Simulation summary

PbSbAsO6 (P312) by WC => mean atomic volume 14 Å³ per atom
Pr2O3 (P-3m1), +3% uniaxial strain along [1-100] by PBEsol => mean atomic volume 15 Å³ per atom [lab value: unstrained Pr2O3 (P321): volume = 15.40 Å³/atom (diffraction)]
Ge3Sn (P-6m2) by GFN1-xTB (tight binding) => mean atomic volume 26 Å³ per atom
MoTi7N8 (P2/m) by PBEsol => mean atomic volume 9 Å³ per atom
Ga3SeS2 (C2/m), (010) plane strained biaxially by +0.8% by PBE+D3(BJ) => mean atomic volume 23 Å³ per atom
Hf6NiSb2 (P-62m) by PBEsol => mean atomic volume 20 Å³ per atom
Si2GeSn (P3m1), +0.75% uniaxial strain parallel to [11-20] by LDA => mean atomic volume 24 Å³ per atom
MgCd2ZnS4 (P3m1), P3m1 ordered phase, 20% dissimilar pairs by PBEsol => mean atomic volume 23 Å³ per atom
Cd4Mg3ZnTe8 (I-4m2), under 0.5 GPa pressure by MACE-MPA-0+D3(BJ) (machine-learned potential) => mean atomic volume 33 Å³ per atom
InGa2Sb3 (P3m1) by r2SCAN => mean atomic volume 31 Å³ per atom
MgZnO2 (Pmn21) by rigid-ion Morse (force field) => mean atomic volume 12 Å³ per atom
SrBe3O4 (P-62c) by MACE-MPA-0 (machine-learned potential) => mean atomic volume 10 Å³ per atom [lab value: volume = 10.21 Å³/atom (diffraction)]
Li8SnO6 (P63cm) by PET-MAD-S 1.6 (machine-learned potential) => mean atomic volume 10 Å³ per atom [lab value: Li8SnO6 (R-3): volume = 8.77 Å³/atom (diffraction)]
SrAg2Si2 (I4/mmm), at 4 GPa by MACE-MPA-0 (machine-learned potential) => mean atomic volume 20 Å³ per atom [lab value: SrAg2Si2 (I4/mmm) at ambient pressure: volume = 20.11 Å³/atom (diffraction)]
CoAl (Pmm2) by PBE => mean atomic volume 12 Å³ per atom
CoFe2O4 (Fd-3m), (001) plane strained biaxially by +1% by PBEsol => mean atomic volume 9 Å³ per atom